First-principles data

Q: What does DD-r²SCANH give for a neutral fluorine-site vacancy (VF) in CrAlF₆ [P3̄1c] (48-atom cell) (remark: doubtful)?
A: The calculated widest DOS gap near the Fermi level E_F is 5.517 eV.

Task: estimate the HISS result for a neutral phosphorus-site vacancy (v_P) in VPO₄F [C2/c] (28-atom cell).
Answer: calculated widest DOS gap near the Fermi level E_F 2.904 eV, calculated electronic gap between occupied and empty levels 0.000 eV, total spin moment per cell 1 Bohr magnetons and largest on-site spin moment 0.213 Bohr magnetons

As measured, SrCuSeF (P4/nmm) has a band gap of 2.8 eV (film, UV-vis-NIR optical transmission).
Task: estimate the DD-r²SCANH result for Sb substituting for Se in SrCuSeF [P4/nmm] (1 in 8).
Answer: calculated widest DOS gap near the Fermi level E_F 1.840 eV, calculated electronic gap between occupied and empty levels 0.000 eV and largest on-site spin moment 0.186 Bohr magnetons

Q: What does HISS give for Cs6Li9S2Br13 [P1] (far pair) (remark: doubtful)?
A: The calculated widest DOS gap near the Fermi level E_F is 2.950 eV.

Task: estimate the r²SCAN+SOC result for phosphorus on the sulfur site (PS) (2-fold site) in PtGeS₂Se [C2/m] (12.5% P) (remark: doubtful).
Answer: calculated widest DOS gap near the Fermi level E_F 0.350 eV

Task: estimate the DFT (LDA) result for nitrogen on the oxygen site (NO) (site 5 of 7) in BaH₂SiP₄O₁₄ [P1̄] (3.57% N).
Answer: calculated widest DOS gap near the Fermi level E_F 4.525 eV and calculated electronic gap between occupied and empty levels 1.189 eV

Q: What does DFT-r2SCAN give for Na substituting for Ba (8-fold site) in Ba3Sn2O7 [P2/m] (1 in 6)?
A: The calculated widest DOS gap near the Fermi level E_F is 2.374 eV and the calculated electronic gap between occupied and empty levels is 0.000 eV.

Task: estimate the DFT-HSE06 result for a neutral francium-site vacancy (VFr) in FrTl₂Cl₃ [I4/mmm] (30-atom cell).
Answer: calculated widest DOS gap near the Fermi level E_F 4.064 eV and calculated electronic gap between occupied and empty levels 0.000 eV

Q: What does DFT-HSE06 give for selenium on the sulfur site (SeS) (site 3 of 3) in La₃CuSnS₇ [P6₃] (1 in 28)?
A: The calculated widest DOS gap near the Fermi level E_F is 2.925 eV and the calculated electronic gap between occupied and empty levels is 2.925 eV.

As measured, undoped BeO (P63mc) has a band gap of 10.6 eV.
Q: What does DFT-HSE06 give for a neutral beryllium-site vacancy (VBe) in BeO [P6₃/m] (36-atom cell)?
A: The calculated widest DOS gap near the Fermi level E_F is 5.891 eV, the calculated electronic gap between occupied and empty levels is 0.257 eV, the total spin moment per cell is 2 Bohr magnetons and the largest on-site spin moment is 0.579 Bohr magnetons.

Task: estimate the mBJ result for MgAg₂SnS₄ [P4̄2m].
Answer: calculated widest DOS gap near the Fermi level E_F 1.405 eV and calculated electronic gap between occupied and empty levels 1.405 eV

Q: What does DFT-HSE06 give for CaAsSe₃ [P1]?
A: The calculated widest DOS gap near the Fermi level E_F is 1.481 eV and the calculated electronic gap between occupied and empty levels is 1.481 eV.

When undoped Cu2CdSnSe4 (tetragonal, I-42m) is measured, the band gap is 0.96 eV.
Task: estimate the HISS result for Cr substituting for Sn in stannite Cu2CdSnSe4 [I-42m] (1 in 4).
Answer: calculated widest DOS gap near the Fermi level E_F 0.520 eV, calculated electronic gap between occupied and empty levels 0.520 eV, total spin moment per cell 2 Bohr magnetons and largest on-site spin moment 3.092 Bohr magnetons

Task: estimate the r²SCANh result for silicon on the arsenic site (SiAs) in FrK₂As [Fm3̄m] (1 in 8) (remark: doubtful).
Answer: calculated widest DOS gap near the Fermi level E_F 0.859 eV and calculated electronic gap between occupied and empty levels 0.859 eV

Task: estimate the DD-r²SCANH result for a neutral F vacancy in CsNaPbF6 [P312] (27-atom cell) (remark: doubtful).
Answer: calculated widest DOS gap near the Fermi level E_F 4.944 eV

Task: estimate the DD-PBE0 result for selenium on the sulfur site (SeS) (4-fold site) in YCuS₂ [Pnma] (1 in 16).
Answer: calculated widest DOS gap near the Fermi level E_F 2.443 eV and calculated electronic gap between occupied and empty levels 2.443 eV